crystal & symmetry & theory & volume [Å³/atom] & lab value \\
\hline
TeO3 (tellurium trioxide) & P6_322 & r2SCAN+rVV10 & 10.8 & TeO3 (R-3c): volume 11.35 Å³/atom (diffraction) \\
C2 Hf1 W1 & P6_3/mmc & r2SCAN & 11.2 & - \\
ZrW2AlC2 & P63/mmc & r2SCAN & 13.1 & - \\
C3 Hf2 Ta2 & R-3m & r2SCAN & 13.1 & - \\